Compound  Method  Volume [Å³ per atom]  experiment
cubic rubidium germanium iodide  r2SCAN+rVV10  40  volume 43.07 Å³/atom (diffraction)